Cd2 S3 Sr1 (Cmmm) by GGA-PBEsol → density of states within about 0.2 eV of the Fermi energy 0.150 states/eV per atom
CrMoN2 (P-3m1) by r2SCAN meta-GGA → density of states within about 0.2 eV of the Fermi energy 0.647 states/eV per atom, avg. Fermi velocity v_F 4.470 10⁵ m/s
Ge1 Ni1 Se2 (P4mm) by optB86b-vdW (remark: doubtful) → density of states within about 0.2 eV of the Fermi energy 0.351 states/eV per atom
Fe1 Mn1 Ni2 (C2/m), under uniaxial strain of +2% in the [100] direction by rSCAN (remark: not the ground state) → density of states within about 0.2 eV of the Fermi energy 0.926 states/eV per atom, avg. Fermi velocity v_F 2.969 10⁵ m/s, DOS spin polarization near E_F -67.36 %, largest local spin magnetic moment μ_spin 3.450 Bohr magnetons
Co1 Cu1 Hf2 (P4/mmm) by GGA-PBE → density of states within about 0.2 eV of the Fermi energy 0.826 states/eV per atom, avg. Fermi velocity v_F 3.835 10⁵ m/s
Ag4 Ge2 Zr3 (P6̄2m), (0001) in-plane biaxial strain of -1% by DFT-LDA → density of states within about 0.2 eV of the Fermi energy 0.387 states/eV per atom, E(ε) − E(0) 1.096 meV atom⁻¹, average in-plane normal stress (+ tensile, − compressive) -1.254 GPa
C1 Hf1 N1 Ti1 (R3̄m), under uniaxial strain of +2% in the [112̄0] direction by WC → density of states within about 0.2 eV of the Fermi energy 0.321 states/eV per atom
Ni3 Ta1 (Pmmn) by GGA-PBEsol → density of states within about 0.2 eV of the Fermi energy 0.634 states/eV per atom
Fe2 In1 O6 Y1 (R32) by WC → density of states within about 0.2 eV of the Fermi energy 0.525 states/eV per atom, DOS spin polarization near E_F -69.33 %, largest local spin magnetic moment μ_spin 2.673 Bohr magnetons
HfVSi2 (Pmmm) by optB88-vdW → density of states within about 0.2 eV of the Fermi energy 0.718 states/eV per atom
S2 Se1 Te1 Ti2 (P3m1), constrained to the Mo₂S₂SeTe lattice by rev-vdW-DF2 → density of states within about 0.2 eV of the Fermi energy 0.721 states/eV per atom
gamma-titanium monohydride (P4₂/mmc), P = 2.5 GPa by RPBE → density of states within about 0.2 eV of the Fermi energy 0.541 states/eV per atom, avg. Fermi velocity v_F 2.608 10⁵ m/s
TiMoS4 (P-6m2), -1% uniaxial strain along [1-100] by optB88-vdW (remark: doubtful) → density of states within about 0.2 eV of the Fermi energy 0.171 states/eV per atom
Cu1 Ti1 (R3̄m) by GGA-PBEsol → density of states within about 0.2 eV of the Fermi energy 1.232 states/eV per atom, avg. Fermi velocity v_F 3.235 10⁵ m/s
TiWSi4 (Cmmm) by r2SCAN meta-GGA → density of states within about 0.2 eV of the Fermi energy 0.342 states/eV per atom
B2 Co1 Fe1 (Pmc2₁) by DFT-LDA → density of states within about 0.2 eV of the Fermi energy 0.671 states/eV per atom, DOS spin polarization near E_F -56.89 %, largest local spin magnetic moment μ_spin 0.782 Bohr magnetons
RuNi (P4/mmm), +1.5% uniaxial strain along [100] by GGA-PBEsol → density of states within about 0.2 eV of the Fermi energy 1.351 states/eV per atom, avg. Fermi velocity v_F 3.784 10⁵ m/s, E(ε) − E(0) 2.204 meV atom⁻¹, uniaxial stress (tension positive) 3.702 GPa
cobalt (Co) (Fm3̄m), P = 5 GPa by r2SCAN meta-GGA → density of states within about 0.2 eV of the Fermi energy 0.654 states/eV per atom, avg. Fermi velocity v_F 5.357 10⁵ m/s, DOS spin polarization near E_F -62.17 %, largest local spin magnetic moment μ_spin 1.857 Bohr magnetons; vs observed: Co (cubic close-packed (fcc), nanocrystalline, Fm-3m): ordered moment 1.8 μB (film, 21.6 nm, for Co, 300 K, SQUID magnetometry)
NbN (P63mc) by SCAN → density of states within about 0.2 eV of the Fermi energy 0.251 states/eV per atom, avg. Fermi velocity v_F 3.248 10⁵ m/s
Ge1 Pd2 Si1 (Pmc2₁) by revPBE → density of states within about 0.2 eV of the Fermi energy 0.282 states/eV per atom
Pb1 Si1 Sn2 (R3m) by GGA-PBEsol → density of states within about 0.2 eV of the Fermi energy 0.117 states/eV per atom
Co1 Ge2 Hf1 Si2 (R3m), biaxially strained by -3% in the (112̄0) plane, cell otherwise fixed by GGA-PBE → density of states within about 0.2 eV of the Fermi energy 0.264 states/eV per atom, average in-plane normal stress (+ tensile, − compressive) -10.77 GPa
As1 Sb1 Sn1 Zn1 (R3m), under uniaxial strain of +2% in the [11̄00] direction by r2SCAN+SOC (remark: doubtful) → density of states within about 0.2 eV of the Fermi energy 0.025 states/eV per atom
Hf1 O4 V1 (Cmmm), +1.6% axial strain along [100] at fixed cross-section by GGA-PBEsol → density of states within about 0.2 eV of the Fermi energy 0.600 states/eV per atom, DOS spin polarization near E_F 100 %, largest local spin magnetic moment μ_spin 1.026 Bohr magnetons, uniaxial stress (tension positive) 6.833 GPa